HSE predicts that HfAu2BaS4 (I222, #23) has a calculated band gap E_g of 2.08 eV.
GGA-PBEsol predicts that Ag2Ni4Mg5Li7 (Cm, #8) (biaxial ε_∥ = -0.5%, (001) plane) has a calculated band gap E_g of 0.00 eV.
HSE06+D3 gives 1T-SnSe2 (biaxial ε_∥ = -0.75%, (10-10) plane) a calculated band gap E_g of 1.34 eV. When unstrained SnSe2 (P-3m1) is measured, the band gap is 1.0 eV.
MS2 predicts that ZrTi2C3 (Immm) (+2.4% shear strain between [100] and [001]) has a calculated band gap E_g of 0.00 eV.
RS-DDH gives C3H3BrN2O3 (P21/m, #11) a calculated band gap E_g of 5.99 eV.
r²SCAN gives Ni4AuIn (C2/m) (at 7.5 GPa) a calculated band gap E_g of 0.00 eV.
HSE gives Ba3GeO (Pm-3m, #221) a calculated band gap E_g of 0.00 eV. When Ba3GeO (orthorhombic inverse perovskite, Pnma) is measured, the band gap is 0.58 eV (ceramic, 300 K, diffuse reflectance).
revTPSS predicts that NbWMo2 (Fm-3m) has a calculated band gap E_g of 0.00 eV.
HSEsol gives CuAuO (P21/m, #11) (+1% (100) biaxial strain, out-of-plane dimension fixed) a calculated band gap E_g of 1.40 eV.
rev-vdW-DF2 predicts that CO2-III (external pressure of 2 GPa) has a calculated band gap E_g of 6.51 eV.
GW (G0W0 from r2SCAN) predicts that ordered PbSe0.5Te0.5 (Pmn21, #31) has a calculated band gap E_g of 0.98 eV. Experimentally, PbSe0.5Te0.5 (alloy, Fm-3m) has a band gap of 0.3 eV (300 K, optical gap).
GGA-PBEsol predicts that Zr2HfO (C2, #5) (external pressure of 12 GPa) has a calculated band gap E_g of 0.00 eV.
GGA-PBEsol predicts that TlPdY (P-62m, #189) has a calculated band gap E_g of 0.00 eV.
HSE gives triclinic CaGe2O5 (external pressure of 3 GPa) a calculated band gap E_g of 4.85 eV.
MS2 gives Bi2O2Te (I4/mmm, #139) a calculated band gap E_g of 0.00 eV.
HSEsol predicts that BaCaHgAs2 (Cmc21) has a calculated band gap E_g of 0.75 eV.
r²SCAN gives CdBaAsF (P4/nmm, #129) (-1.5% strain applied along the [001] axis) a calculated band gap E_g of 1.24 eV.
HSE06+D3 predicts that C10H12N4O5Te (P1) has a calculated band gap E_g of 3.79 eV.
HSE06@PBE predicts that C6NH6Br3 (P21/m, #11) (biaxial ε_∥ = -3%, (001) plane) has a calculated band gap E_g of 4.44 eV.
HSE predicts that Ba9Ge4O (I4/m, #87) (+1% strain applied along the [001] axis) has a calculated band gap E_g of 0.38 eV.
HSE gives CdCa2PSb (Cmc21, #36) (-0.5% strain applied along the [100] axis) a calculated band gap E_g of 1.39 eV.
r2SCAN+SOC gives ZnCa2Sb2 (C2/m, #12) (biaxial ε_∥ = -1%, (010) plane) a calculated band gap E_g of 0.00 eV.
r²SCAN gives Ba6K3SbP2O3 (C2/m, #12) a calculated band gap E_g of 0.85 eV.
r2SCAN+rVV10 predicts that AlNi12P3 (P4/mmm, #123) (external pressure of 3 GPa) has a calculated band gap E_g of 0.00 eV.
evGW0@r2SCAN gives CH4N2Se (Pmc21, #26) (with the lattice vectors of CH4N2S) (remark: doubtful: a control may not isolate what it is meant to, or may not be quite as described) a calculated band gap E_g of 5.46 eV.
HSE predicts that Ru2As2TeSe (P-1) (at 2 GPa) has a calculated band gap E_g of 1.61 eV.
PBEsol+D3(BJ) gives ordered CuMg0.25Cd0.75Bi (P-43m, #215) a calculated band gap E_g of 0.00 eV.
GW (G0W0 from PBEsol) predicts that C14H14F2N2OZn (P-1, #2) has a calculated band gap E_g of 3.82 eV.
GGA-PBEsol predicts that Al5AgCu4 (P4/mmm, #123) has a calculated band gap E_g of 0.00 eV.
HSE predicts that ordered KBr0.5I0.5 (P4/mmm, #123) has a calculated band gap E_g of 5.08 eV.
WC predicts that In5Au3Ag3Pd (P3m1, #156) has a calculated band gap E_g of 0.00 eV.
r²SCAN predicts that MoMn3O6 (R-3, #148) has a calculated band gap E_g of 0.28 eV.